Calculated properties

DFT-LDA predicts that Ba2ZrTiO6 (P4/mmm) has an electron effective mass m* of 0.56 m_e.
PET-OMAD-S (machine-learned potential) gives wurtzite MgO (P63mc) (on the lattice of ZnO) an incompressibility of 123 GPa. Experiment gives unstrained MgO (Fm-3m) a bulk modulus of 162.8 GPa (single crystal, adiabatic, ultrasonic).
DFT (PBEsol) predicts that FeAl (Pm-3m) (-1.2% biaxial strain in the (001) plane) has a mean atomic volume of 11.4 Å³/atom. In the lab, unstrained FeAl (Pm-3m) shows a volume of 12.32 Å³/atom (diffraction).
DFT (r2SCAN) gives ordered Ge0.75Si0.25O2 (C2) (-1.6% (010) biaxial strain) an electron effective mass m* of 0.50 m_e.
PET-OMat-S (machine-learned potential) gives ordered SnTe0.5S0.5 (P4/mmm) (same cell size and shape as Pb2TeS) an incompressibility of 28 GPa.
PET-MAD-S 1.6 (machine-learned potential) predicts that TiIn (R-3m) has a mean atomic volume of 19.7 Å³/atom.
PBE+U gives Rb3GdF6 (Fm-3m) a mean atomic volume of 23.5 Å³/atom.
PET-MAD-S 1.6 (machine-learned potential) predicts that Cs2SnICl5 (I4mm) (+3% (100) biaxial strain) has a mean atomic volume of 36.0 Å³/atom.
DFT (PBEsol) gives C15 NbCr2 (Fd-3m) (+2% biaxial strain in the (111) plane) a N(E) within ~0.2 eV of E_F of 1.063 states/eV per atom, an E_strain of 10.55 meV atom⁻¹ and an average in-plane stress (tensile positive) of 6.074 GPa.
PET-OMat-S (machine-learned potential) gives Na2Bi2S3Te (Cm) (+0.8% [100] uniaxial strain) an E_strain of 0.212 meV atom⁻¹ and a uniaxial tensile stress (negative in compression) of 0.310 GPa.
DFT (PBE) gives Pb2HfZrO6 (R3m) (+1.2% biaxial strain in the (11-20) plane) an E_strain of 2.500 meV atom⁻¹ and an average in-plane stress (tensile positive) of 2.439 GPa.
DFT (PBE) gives Pb2SnTiO6 (R3m) (+1.6% uniaxial strain along [0001], other dimensions held) a mean nearest-neighbor separation of 2.080 Å, a smallest first-neighbour distance of tin of 2.037 Å and a longest center-to-vertex distance in the Sn coordination polyhedron of 2.162 Å.